First-principles data

compound; space group; expt.; method; result
K2NaBP2; P4/mbm; -; DFT-r2SCAN; high-frequency dielectric constant ε∞ (r2SCAN) 4.55
orthorhombic NiTa2Se5; -; -; r2SCAN+rVV10; net magnetization 0.0 μB/atom
Cu1 Ga1 S4 Zn2; I-4, #82; Cu1 Ga1 S4 Zn2 (I-42m): volume = 19.03 Å³/atom (299 K, diffraction); DFT-r2SCAN; cell volume per atom 19 A^3/atom
LiTlSe; P4/nmm; -; DFT (LDA); "high-frequency relative permittivity 9.89; minimum optical phonon frequency at q = 0 36 cm^-1; max. Gamma-point phonon frequency (incl. LO/TO splitting) 400 cm^-1; average polar-mode frequency ⟨ω⟩ 58 cm^-1"
B2 Nb1 Rh2; Imm2, #44; -; DFT-r2SCAN; net magnetization 0.0 μB/atom
Re2 Si1; P6_3/mmc, #194; -; DFT-PBEsol; "e-ph-limited resistivity at 300 K, minimised over current direction 26.55 μΩ·cm; resistivity anisotropy ρ_max/ρ_min 1.87; square-wire resistivity ρ (w = 8 nm, T = 300 K) 31.1 μΩ·cm"
KBaHg2Pb2; P-6m2; -; DFT-PBE; E_form -0.3 eV per atom
I1 O1 Sc1; R-3m, #166; -; optB86b-vdW; E_form -2.6 eV per atom
B1 Mg1 N2 Na1; I-4m2, #119; -; DFT-r2SCAN; cell volume per atom 12 A^3/atom
In1 Lu1 Pb1 S4; Pnma, #62; -; DFT-r2SCAN; cell volume per atom 23 A^3/atom
I1 Ir1 La2; P6_3/mmc, #194; -; r2SCAN+rVV10; "ρ_calc 7.87 g/cm³; energy relative to competing phases -96 meV/atom; cohesive energy Ec 5.61 eV per atom; total DOS at the Fermi energy 0.33 per eV per atom"
ThFe3Co2; P6/mmm; -; DFT-PBE; net magnetization 1.6 μB/atom
CsZrI3; P63/mmc; -; r2SCAN+rVV10; net magnetization 0.0 μB/atom
Zr3Nb2Si3N; P63/mcm; -; DFT-r2SCAN; E_form -1.2 eV per atom
Bi2 Os1 Zr6; P-6, #174; -; DFT-r2SCAN; cell volume per atom 23 A^3/atom
CuAlSi; F-43m; -; DFT (LDA); net magnetization 0.0 μB/atom
RbAlTe2; C2/c; -; DFT-r2SCAN; E_form -1.0 eV per atom
RbAuCl3; C2/m; -; DFT-r2SCAN; "m*_DOS,e 1.39 m_0; m*e along the lightest axis 0.13 m_0; interband spacing to the next-higher band at the electron band edge 3.90 eV; hole DOS mass 1.25 m_0; mh* along the lightest direction 0.33 m_0; maximum eigenvalue of the hole effective-mass tensor 1.96 m_0"
In2 Li1; P-3m1, #164; -; DFT-r2SCAN; line resistivity at 8 nm linewidth and 300 K (square cross-section, r2SCAN) 20.3 μΩ·cm
C4 N4 Pt1 Zn1; Cccm, #66; -; DFT-r2SCAN; total (electronic + ionic) dielectric constant 4
As1 Cd1 N1 Th1; P4/nmm, #129; -; a calculation of effective masses (r2SCAN on HSE06's structure, without spin-orbit coupling); "average effective mass of holes 0.33 m_0; m*_DOS,e 0.20 m_0; m*e along the lightest axis 0.20 m_0; electron effective mass in the heaviest direction 0.26 m_0; interband spacing to the next-higher band at the electron band edge 0.19 eV; hole DOS mass 0.86 m_0"
Ga1 I1 Te3 Zn2; Cm, #8; -; DFT-r2SCAN; E_form -0.5 eV per atom
Tl3PO4; P63; -; DFT-r2SCAN; high-frequency dielectric constant ε∞ (r2SCAN) 4.68
Ag1 Hf1 Rb1 Te3; P2_1/m, #11; -; r2SCAN+rVV10; E_form -0.9 eV per atom